Computed values

At the r2SCAN+rVV10 level, AlGe3Te5 in P3m1 (no spin) shows a calculated density of 5.96 g/cm^3, a cohesive energy (E_coh) of 3.33 eV per atom and a total density of states (TDOS) at E_F of 0.28 per eV per atom.
At the r2SCAN meta-GGA level, Ba4Nb4O13Ti2 in I4/mmm (spin-paired calculation) shows a volume per atom of 13.9 Å3/atom.
At the r2SCAN meta-GGA level, AgGeMgNaO4 in Pc shows a ΔE_f of -1.85 eV per atom.
At the r2SCAN+rVV10 level, BiLuNa2Te4 in P2/c shows a ΔE_f of -1.06 eV per atom.
At the r2SCAN meta-GGA level, C2TaW in R-3m shows a shear modulus of 216 GPa and a Young's modulus of 540 GPa.
At the HSE06 hybrid DFT level, Al3CoO6 in Ia-3 shows a calculated E_gap of 4.34 eV.
According to r2SCAN meta-GGA, the (101) surface of Mg15BeSi16As32 in P-4 has a surface energy per unit area of 0.76 J m⁻².
According to r2SCAN meta-GGA, cubic dicopper selenide has a volume per atom of 16.1 Å3/atom. As measured, Cu2Se (F-43m) has a volume of 16.60 Å³/atom (diffraction).